According to DFT-PBEsol, Cd2SeTe in Cm has a unit cell dimension a of 23.08 Å, a b of 4.452 Å, a cell parameter along the c axis of 7.269 Å, a D_calc of 5.754 g/cm³, an average nearest-neighbor distance of 2.694 Å and a lattice parameter β (conventional cell) of 90.01 deg. Experimentally, unstrained Si3N4 (P63/m) has a volume of 10.42 Å³/atom (diffraction). At the PET-OMat-S (machine-learned potential) level, β-Si₃N₄ (under uniaxial strain of -1.5% in the [0001] direction) shows an average volume per atom of 10.5 Å³ per atom. At the DFT-PBE level, trigonal SrCd₂Sb₂ in P3̄m1, No. 164 (remark: doubtful) shows a density of electronic states g(E) within roughly 0.2 eV on either side of the Fermi level of 0.030 states/eV per atom. According to DFT-PBE, lonsdaleite Ge (under uniaxial strain of -2.25% in the [112̄0] direction) has a frequency of the lowest Γ-point optical mode (negative values denote imaginary frequencies) of 50.79 cm^-1. At the DFT-r2SCAN level, monoclinic In₂Cd₃SnO₈ in Cm, No. 8 shows an avg. NN distance at the In site (6 neighbors) of 2.261 Å. At the PET-MAD-S 1.6 (machine-learned potential) level, monoclinic Si₅GeN₈ in Pm, No. 6 (under uniaxial strain of -1.5% in the [100] direction) shows a strain energy per atom of 2.146 meV/atom and a stress along the uniaxial loading direction (positive for tension) of -4.203 GPa. At the DFT-PBE level, CdZnS2 in P-4m2 (-3% biaxial strain in the (001) plane) shows a low-frequency dielectric constant of 9.8. According to DFT-PBE, rhombohedral Mg₅Zn₃O₈ in R3m, No. 160 (under biaxial strain of -1% in the (0001) plane) has a lattice strain Δd/d_0 of the (0001) planes of 0.412 %. According to PET-OMAD-S (machine-learned potential), hexagonal Mo₃InTe₃ in P6₃/m, No. 176 (+2% strain along [112̄0], no Poisson relaxation) has a strain energy per atom of 1.374 meV/atom and a stress along the uniaxial loading direction (positive for tension) of 0.828 GPa. At the r²SCAN0 level, TiSi2O6 in C222 (-3% biaxial strain in the (001) plane, other dimensions held) shows a theoretical bandgap of 7.25 eV. According to DFT-PBE, tetragonal HfZrSi₂O₈ in I4̄m2, No. 119 has an average volume per atom of 11.1 Å³ per atom. At the DFT-PBE level, YAlO3 in R-3c (+3.38% shear strain between [0001] and [1-100]) shows a theoretical direct band gap of 4.896 eV. At the PET-OMat-S (machine-learned potential) level, ZrMoH in Amm2 shows a modulus of rigidity (Hill average) of 58.04 GPa, a Hill Young's modulus E_H of 154.2 GPa, a ν_VRH of 0.328, a polycrystalline longitudinal sound velocity of 5.412 km/s, a polycrystalline shear wave velocity of 2.738 km/s and a Debye temperature from elastic constants of 384.2 K. According to DFT (LDA), tetragonal Ba₃Fe₂O₆ in I4/mmm, No. 139 (remark: doubtful) has a density of electronic states g(E) within roughly 0.4 eV on either side of the Fermi level of 0.458 states/eV per atom. At the DFT-r2SCAN level, trigonal Al₂PAs in P3m1, No. 156 (under biaxial strain of -1% in the (0001) plane) (remark: without LO-TO splitting) shows a top zone-centre optical mode of 474 cm^-1. According to Stillinger-Weber (force field), a nanosheet of Mo₃SSe₃Te₂ (-0.5% in-plane biaxial strain) has a strain energy per atom of 0.614 meV/atom and an avg. in-plane σ_2D (tension > 0) of -0.610 N/m. According to DFT (LDA), hexagonal SbVP₂Cl₂ in P6̄m2, No. 187 has a density of electronic states g(E) within roughly 0.2 eV on either side of the Fermi level of 0.534 states/eV per atom and a largest atomic spin magnetic moment of 0.001 Bohr magnetons. According to DFT-r2SCAN, rhombohedral TlAlPAs in R3m, No. 160 has an average volume per atom of 25.1 Å³ per atom. At the DFT-PBE level, rhombohedral Y₂MnAlO₆ in R3̄, No. 148 (constrained to the La₂MnAlO₆ lattice) shows an average nearest-neighbor distance of 2.027 Å and an avg. NN distance at the Y site (3 neighbors) of 2.261 Å. At the vdW-DF-cx level, trigonal Zn₆SeTe₅ in P3m1, No. 156 (under uniaxial strain of +1% in the [11̄00] direction) shows a theoretical bandgap of 0.92 eV. According to DFT-PBEsol, monoclinic Ta₂NbMoP₄ in Pm, No. 6 (remark: doubtful: it includes the strain energy of another functional's geometry) has an E_form of -0.85 eV/atom. At the DFT-r2SCAN level, orthorhombic Ta₂W₃Ge₂Si₈ in Fmm2, No. 42 (under biaxial strain of +3% in the (001) plane) shows a density of electronic states g(E) within roughly 0.4 eV on either side of the Fermi level of 0.243 states/eV per atom, a strain energy per atom of 34.22 meV/atom and an average in-plane stress (tensile positive) of 12.24 GPa. According to PET-OMat-S (machine-learned potential), trigonal TaBGe₂ in P3m1, No. 156 has an E_form of 0.35 eV/atom. According to HSE06+D3(BJ)-ATM, monoclinic BiAs₃SeTe₅ in Cm, No. 8 (remark: doubtful: the step to a band edge, which was taken from another method's bands, may not hold here) has a theoretical direct band gap of 0.563 eV. According to PBE+D3(BJ), rhombohedral GaAlSb₂ in R3m, No. 160 (at 0.5 gigapascals) has an average volume per atom of 28.7 Å³ per atom. According to PBEsol+D3(BJ), monoclinic InGa₂AlO₆ in Cm, No. 8 has an electron band mass of 0.24 m₀. At the DFT-r2SCAN level, orthorhombic V₃Mn₃Sn₂ in Amm2, No. 38 (under biaxial strain of +1.6% in the (001) plane) (remark: doubtful) shows a density of electronic states g(E) within roughly 0.2 eV on either side of the Fermi level of 0.836 states/eV per atom, a spin polarization around the Fermi energy of 27.37 % and a largest atomic spin magnetic moment of 2.740 Bohr magnetons. At the DFT-PBEsol level, rhombohedral Mg₃Cu₂O₅ in R3̄m, No. 166 shows a D_calc of 4.978 g/cm³, an average nearest-neighbor distance of 2.096 Å, a unit cell dimension a of 2.992 Å, a cell parameter along the c axis of 36.14 Å and an avg. NN distance at the Cu site (6 neighbors) of 2.122 Å. According to DFT-r2SCAN, orthorhombic CaNiSnO₄ in Pnma, No. 62 has a largest atomic spin magnetic moment of 1.660 Bohr magnetons. According to DFT (LDA), trigonal RuCu₉Al₂ in P3̄m1, No. 164 (remark: doubtful: it includes the strain energy of another functional's geometry) has an E_form of 0.00 eV/atom. At the DFT-PBEsol level, cubic Ca₂AgO₆I in Fm3̄m, No. 225 shows a D_calc of 5.022 g/cm³, an average nearest-neighbor distance of 2.129 Å, a unit cell dimension a of 8.161 Å and an avg. NN distance at the Ca site (12 neighbors) of 2.888 Å. At the DFT-PBE level, Ga4PAs3 in P3m1 (at 1.5 GPa) shows a unit cell dimension a of 3.978 Å, a cell parameter along the c axis of 13.11 Å, a D_calc of 4.939 g/cm³, an average nearest-neighbor distance of 2.429 Å, a minimum distance from Ga to its nearest neighbors of 2.382 Å and a longest center-to-vertex distance in the Ga coordination polyhedron of 2.478 Å.